DFT results

Q: What does RPA@r2SCAN give for NaAgCdS2 (space group No. 156)?
A: The formation enthalpy is -0.80 eV per atom.

Task: estimate the DFT (PBEsol) result for SrCaNi2Sn2Ge4 (space group No. 38) (1 + 1 superlattice).
Answer: atomic volume 20.1 Å³ per atom

Task: estimate the DFT (r2SCAN) result for Sc2RuLi (space group Fm-3m).
Answer: near-Fermi-level density of states (DOS, window half-width ≈ 0.4 eV) 0.623 states/eV per atom

Task: estimate the DFT (r2SCAN) result for ordered Mg0.5Cd0.5Te (space group No. 59) (2 + 2 superlattice).
Answer: average bond length from Mg to its 6 closest atoms 2.989 Å

Q: What does optB88-vdW give for LiMgIr4Sn4 (space group No. 11) (2 + 2 superlattice)?
A: The near-Fermi-level density of states (DOS, window half-width ≈ 0.4 eV) is 0.413 states/eV per atom.

Task: estimate the HSE06+D3(BJ) result for 1T-PdSe2 (space group P-3m1).
Answer: near-Fermi-level density of states (DOS, window half-width ≈ 0.4 eV) 0.293 states/eV per atom, Hill shear modulus 37.18 GPa, Hill-averaged Young's modulus 97.19 GPa, elastic stiffness c11 177.4 GPa, elastic stiffness c12 69.51 GPa and elastic stiffness c13 56.92 GPa

Task: estimate the DFT (r2SCAN) result for Mg2Zn2Cd2S4TeSe (space group No. 8) (2 + 2 superlattice).
Answer: atomic volume 24.5 Å³ per atom

Q: What does PET-OMat-S (machine-learned potential) give for TaVNi6 (space group No. 11) (2 + 2 superlattice)?
A: The atomic volume is 11.7 Å³ per atom.

Task: estimate the PET-OMat-S (machine-learned potential) result for FeRuNi2Au4 (space group No. 99) (1 + 1 superlattice).
Answer: atomic volume 14.9 Å³ per atom

Q: What does PET-OMat-S (machine-learned potential) give for TaNbMn2Fe2 (space group No. 44) (1 + 1 superlattice)?
A: The formation enthalpy is -0.19 eV per atom.

Task: estimate the DFT (LDA) result for ordered Ta0.5Nb0.5S2 (space group No. 187) (3 + 3 superlattice).
Answer: near-Fermi-level density of states (DOS, window half-width ≈ 0.4 eV) 0.684 states/eV per atom

Q: What does PET-OMat-S (machine-learned potential) give for L12 FePt3 (space group Pm-3m) (remark: not the ground state)?
A: The atomic volume is 14.9 Å³ per atom.
Measurements on FePt3 (Pm-3m) find a volume of 14.42 Å³/atom (diffraction).

Q: What does DFT (PBEsol) give for SrYO2Br (space group No. 107)?
A: The atomic volume is 20.5 Å³ per atom.

Task: estimate the DFT (PBEsol) result for cubic perovskite YAlO3.
Answer: calculated bandgap 2.80 eV

Q: What does rev-vdW-DF2 give for CaMgLa2Ga8 (space group P-4m2) (1 + 1 superlattice) (remark: doubtful: it includes the strain energy of another functional's geometry)?
A: The formation enthalpy is -0.42 eV per atom.

Q: What does DFT (r2SCAN) give for Hf2AuAl (space group I4/mmm)?
A: The a is 4.242 Å, the c lattice constant is 8.279 Å, the density is 12.95 g/cm³, the mean distance to the closest neighbouring atom is 2.963 Å and the average bond length from Al to its 12 closest atoms is 2.975 Å.